Calculated properties

Task: estimate the SevenNet-l3i5 (machine-learned potential) result for La₂YScO₆ in P3m1, no. 156.
Answer: heat of formation -3.38 eV/atom

Q: What does vdW-DF give for Sn2Si3CGe4 in R3m (at 6 GPa)?
A: The V/N is 22.1 Å³/atom.

Task: estimate the PBE result for SrRuO₃ in Imma, no. 74.
Answer: heat of formation -1.78 eV/atom

Q: What does SevenNet-l3i5 (machine-learned potential) give for Fe3Pd2 in P4/mmm?
A: The K0 is 197 GPa.

Q: What does r2SCAN give for CdZn₄S₃Se₂ in R3m, no. 160?
A: The a is 3.949 angstrom, the c-axis length is 48.72 angstrom, the ρ is 4.755 g/cm^3 and the average distance from each atom to its closest neighbor is 2.373 angstrom.

Q: What does SevenNet-l3i5+D3(BJ) (machine-learned potential) give for WMoSe₄ in P2₁/m, no. 11 (ε_[100] = +1.2%, uniaxial)?
A: The V/N is 20.5 Å³/atom.

Task: estimate the PBE0 result for Ge3S2Se in P-3m1 (remark: doubtful: the step to a band edge, which was taken from another method's bands, may not hold here).
Answer: theoretical lowest direct band-gap energy E_dir 0.394 eV

Q: What does MACE-MPA-0 (machine-learned potential) give for RbCuO in I4/mmm, no. 139 (I4/m starting geometry)?
A: The V/N is 23.0 Å³/atom.
Experiment gives it a volume of 22.04 Å³/atom (diffraction).

Task: estimate the PBEsol result for GeSiO₄ in Cmmm, no. 65 (ε_[100] = +1.5%, uniaxial).
Answer: lowest optical phonon frequency at Γ (imaginary shown as negative) 186.0 1/cm and mean electronic dielectric constant ε∞ 3.900

Q: What does EAM (force field) give for Fe₂PtNi in Pmmm, no. 47?
A: The Voigt–Reuss–Hill shear modulus is 42.67 GPa, the isotropic Young's modulus in the Voigt–Reuss–Hill (VRH) scheme is 118.0 GPa, the ν (Hill average) is 0.382, the longitudinal sound speed in the polycrystalline material is 4.177 km/s, the polycrystalline shear wave velocity is 1.824 km/s and the Debye temperature from elastic constants is 269.1 K.

Q: What does PBE0@PBE give for In₂Ga₃AlAs₆ in P1, no. 1?
A: The theoretical energy gap is 1.53 eV.

Q: What does SevenNet-0 (machine-learned potential) give for L12 TiAl₃?
A: The heat of formation is -0.47 eV/atom.
In the lab, TiAl3 (I4/mmm) shows a formation enthalpy of -34 kcal/mol.

Q: What does r2SCAN+rVV10 give for hexagonal BN (under biaxial strain of +0.5% in the (0001) plane)?
A: The energy difference ΔE with respect to the unstrained lattice is 1.420 meV per atom and the avg. in-plane stress (+ = tension) is 5.518 GPa.

Q: What does r2SCAN+rVV10 give for TiVI₆ in P3̄1m, no. 162 (ε_[0001] = -0.5%, uniaxial)?
A: The net spin moment is 0.37 Bohr magnetons per atom.

Task: estimate the LDA result for MoSTe in R3m (-1.6% biaxial strain in the (0001) plane).
Answer: V/N 19.6 Å³/atom

Q: What does LDA give for TaW2N3 in R32 (+3% biaxial strain in the (0001) plane)?
A: The near-Fermi-level density of states (DOS, window half-width ≈ 0.2 eV) is 0.488 states/eV per atom.

Task: estimate the SevenNet-0 (machine-learned potential) result for AlIn₃As₄ in P4̄3m, no. 215 (shear strain of +3% between the [110] and [001] directions).
Answer: energy difference ΔE with respect to the unstrained lattice 1.926 meV per atom and τ 0.733 GPa

Task: estimate the PET-OMat-S (machine-learned potential) result for CrMnTe₂ in Pnnm, no. 58 (under biaxial strain of +1.5% in the (001) plane).
Answer: V/N 23.6 Å³/atom

Task: estimate the revPBE result for rock-salt SnTe in Fm-3m (-1% biaxial strain in the (110) plane).
Answer: V/N 33.2 Å³/atom
Measurements on unstrained SnTe (Fm-3m) find a volume of 31.55 Å³/atom (diffraction).

Task: estimate the GW (G0W0 from PBE) result for GaAlS₃ in Cc, no. 9.
Answer: theoretical lowest direct band-gap energy E_dir 3.676 eV

Q: What does PBE give for a free-standing 2D crystal of NbWS₄ (ε_biax = +1% in plane)?
A: The near-Fermi-level density of states (DOS, window half-width ≈ 0.2 eV) is 0.430 states/eV per atom, the energy difference ΔE with respect to the unstrained lattice is 2.723 meV per atom and the mean normal membrane stress (tension positive) is 1.496 N/m.

Task: estimate the PBEsol result for ZrSn₃S₈ in R3̄m, no. 166.
Answer: electron band mass 0.47 m_e

Task: estimate the PBEsol result for HgSTe₄ in Pmmn, no. 59 (remark: doubtful).
Answer: heat of formation 0.13 eV/atom

Q: What does PBEsol give for SnSb₂Se₂Te₂ in R3̄m, no. 166 (under biaxial strain of +1.6% in the (0001) plane) (remark: doubtful)?
A: The energy difference ΔE with respect to the unstrained lattice is 2.638 meV per atom.

Q: What does GFN1-xTB (tight binding) give for willemite-II Si₃N₄ in I4̄3d, no. 220 (under biaxial strain of +1% in the (001) plane)?
A: The theoretical energy gap is 4.48 eV.
In experiments on unstrained Si3N4 (amorphous), the band gap is 5.0 eV (stoichiometric).

Task: estimate the rSCAN result for NbTiN₂ in P6̄m2, no. 187.
Answer: V/N 10.1 Å³/atom

Q: What does PBE give for cubic GeTe?
A: The theoretical lowest direct band-gap energy E_dir is 0.292 eV.

Task: estimate the SevenNet-l3i5 (machine-learned potential) result for InAl₂As₃ in P3m1, no. 156.
Answer: Voigt–Reuss–Hill shear modulus 28.25 GPa, isotropic Young's modulus in the Voigt–Reuss–Hill (VRH) scheme 73.14 GPa, C11 102.0 GPa, C12 40.08 GPa, C13 36.03 GPa and C33 106.0 GPa

Task: estimate the PBEsol result for CuP₂ in P2₁/c, no. 14 (ε_[010] = +2.4%, uniaxial).
Answer: theoretical lowest direct band-gap energy E_dir 0.757 eV

Task: estimate the LAK result for Cu₂CdSnO₄ in P3̄m1, no. 164 (under biaxial strain of +1.6% in the (112̄0) plane) (remark: doubtful: the average over energy may be far from the value at the Fermi level itself, and can even change the other way).
Answer: near-Fermi-level density of states (DOS, window half-width ≈ 0.2 eV) 0.569 states/eV per atom

Q: What does PBE+D3(BJ)-ATM give for Ba₂SnZrO₆ in P4/mmm, no. 123 (remark: doubtful)?
A: The direction-averaged hole mass mh (harmonic mean) is 1.395 m_e.

Q: What does SevenNet-l3i5 (machine-learned potential) give for SnSi₂O₆ in C222, no. 21?
A: The V/N is 16.6 Å³/atom.